First-principles data

Q: What does hybrid DFT (HSE06) give for the (101) facet of Cu2ZnCl4 (I-42m) (9.5 Å thick film)?
A: The specific surface energy is 0.07 J m⁻².

Q: What does DFT (r2SCAN) give for Nb5Al (Cmmm)?
A: The ΔH_f is -0.14 eV atom⁻¹.

Task: estimate the PET-OMAD-S (machine-learned potential) result for Ta5W4Cu (P4/mmm).
Answer: elastic stiffness coefficient c44 64.02 GPa, Hill-averaged Poisson ratio 0.365, isotropic aggregate V_P 4.178 km s⁻¹, polycrystalline shear wave velocity 1.925 km s⁻¹ and Debye temperature from elastic wave velocities 255.1 K

Q: What does hybrid DFT (HSE06) give for the point defect Sn(In) (11-fold site) in Cu2In3 (P-3m1) (1/18 substitution)?
A: The density of states N(E) averaged over approximately E_F ± 0.4 eV is 0.286 states/eV per atom.

Q: What does PET-OMAD-S (machine-learned potential) give for Ca2ScPd3 (P4/mmm)?
A: The lowest Γ-point phonon frequency excluding acoustic modes (imaginary reported as negative) is 60.56 cm⁻¹.

Task: estimate the PET-MAD-S 1.6+D3(BJ) (machine-learned potential) result for Zn4TeSe3 (R-3m).
Answer: G_Hill 17.94 GPa, modulus of elasticity (Hill average) 45.42 GPa, elastic stiffness coefficient c11 95.42 GPa, elastic stiffness coefficient c12 34.21 GPa, elastic stiffness coefficient c13 10.88 GPa and elastic stiffness coefficient c33 34.45 GPa

Q: What does WC give for Ba5Sr5Mg2 (C2/m)?
A: The density of states N(E) averaged over approximately E_F ± 0.4 eV is 1.237 states/eV per atom.

Q: What does DFT (PBEsol) give for MgCd2Zn3O6 (P31m)?
A: The volume per atom is 13.1 Å^3/atom.

Task: estimate the B3LYP result for YTlP2Se6 (P2_1).
Answer: calculated widest band gap in the vicinity of the Fermi level 2.667 eV and calculated E_LUMO − E_HOMO 2.667 eV

Task: estimate the DFT (r2SCAN) result for the (101) facet of Ta2Rh2In (I4/mmm) (9.3 Å thick film).
Answer: average distance from each atom to its closest neighbor 2.648 Å, film thickness (nucleus to nucleus) 8.376 Å and shortest nearest-neighbor distance 2.557 Å

Task: estimate the EAM (force field) result for Fe5Pt3Pd2 (P4/mmm).
Answer: lowest Γ-point phonon frequency excluding acoustic modes (imaginary reported as negative) 41.51 cm⁻¹

Task: estimate the DFT (PBEsol) result for the neutral point defect C(i) in Sc3CoAl3Sn2 (P31m) (27-atom simulation cell, with respect to the elemental phases).
Answer: defect formation energy 0.50 eV

Q: What does M05-2X give for hexagonal moly disilicide?
A: The calculated widest band gap in the vicinity of the Fermi level is 2.887 eV and the calculated E_LUMO − E_HOMO is 2.887 eV.

Experimentally, Cs2SnBr4I2 (alloy, Fm-3m) has a band gap of 1.63 eV (film, from diffuse reflectance spectra).
Task: estimate the DFT (PBEsol) result for Cs2SnBr4I2 (I4/mmm).
Answer: calculated widest band gap in the vicinity of the Fermi level 1.917 eV and calculated E_LUMO − E_HOMO 0.603 eV

Q: What does DFT (PBEsol) give for NiZn2O4 (Imma)?
A: The density of states N(E) averaged over approximately E_F ± 0.4 eV is 0.381 states/eV per atom.

Task: estimate the DFT (PBEsol) result for rock salt tin monoarsenide.
Answer: density of states N(E) averaged over approximately E_F ± 0.4 eV 0.354 states/eV per atom

In the lab, undoped WSe2 (P63/mmc) shows a band gap of 1.25 eV (an indirect gap, at an unstated temperature).
Q: What does CAM-B3LYP give for the point defect Si(Se) in 2H-tungsten(IV) selenide (1/16 substitution) (remark: doubtful)?
A: The calculated widest band gap in the vicinity of the Fermi level is 3.081 eV and the calculated E_LUMO − E_HOMO is 3.081 eV.

Q: What does HISS give for SmAgPb (P6_3mc)?
A: The magnetization M is 1.71 μB per atom.

Q: What does PET-OMat-S (machine-learned potential) give for the (10-10) surface of Ca3Au2AgIn3 (P-62m) (20.5 Å film)?
A: The specific surface energy is 0.74 J m⁻².

Q: What does DFT (PBEsol) give for the (100) facet of cesium tetrafluoroantimonate (C2) (11.3 Å thick film)?
A: The specific surface energy is 0.10 J m⁻².

Task: estimate the SOGGA result for InGa5Al2N2P6 (Cm).
Answer: calculated energy gap 0.00 eV

Task: estimate the rVV10 result for Nb2MoSe2Te4 (P3m1).
Answer: density of states N(E) averaged over approximately E_F ± 0.4 eV 0.667 states/eV per atom

Q: What does r²SCAN+D3(BJ) give for the neutral point defect V(Re) in ZrReSe4 (P-1) (36-atom host supercell)?
A: The mean radial displacement of the defect's first coordination shell (positive outward) is 0.091 Å and the max. displacement of host atoms is 0.334 Å.

Task: estimate the r²SCAN+D3(BJ) result for a 2D sheet of titanium(IV) selenide (P6_3/mmc) (1-layer-thick film).
Answer: energy of cleavage 0.12 J m⁻²